Benchmark for Cs2Mn3Te4 (Ibam)

### Volume
| source | value | notes |
|---|---|---|
| r2SCAN meta-GGA | 36.02 Å³/atom | calculated |
| r²SCAN+rVV10 | 34.73 Å³/atom | calculated |
| GGA-PBE | 35.41 Å³/atom | calculated |
| measured | 35.18 Å³/atom | 108 K, diffraction |